* double perovskite Ba2LiO6Re (Fm-3m): HSE06@PBE computed energy band gap 3.58 eV
* O6PbSnTi2 (P4mm): HSEsol computed energy band gap 1.92 eV
* L12 Fe3Ni, keeping the Fe3Ga lattice: MS2 computed energy band gap 0.00 eV
* HfS2Se2Sn (P3m1), ε_biax = +1% in the (0001) plane: HSE06@PBE computed energy band gap 0.98 eV
* phenacite-type Ge3N4: HSE03 computed energy band gap 3.07 eV
* GaS, isolated sheet, keeping the GaSe lattice: r2SCAN+D3(BJ) computed energy band gap 2.00 eV
* Al2BaHfO6 (Imm2): PBE computed energy band gap 3.96 eV
* MoSe2Te2W (Pm), +2% [100] uniaxial strain, lateral dimensions fixed: rev-vdW-DF2 computed energy band gap 0.00 eV
* MgO3Zn2 (P-3m1): HSEsol computed energy band gap 3.40 eV [experiment: MgO3Zn2 (alloy, P63mc): band gap 3.99 eV (film, optical transmission)]
* AlBN2 (Amm2): r2SCAN+rVV10 computed energy band gap 3.53 eV
* O9Pb3Ti2Zr (Cmm2), applied [010]–[100] shear of +6.75%: HSEsol computed energy band gap 3.51 eV
* AsBrLi2Na2 (R3m): HSEsol computed energy band gap 0.59 eV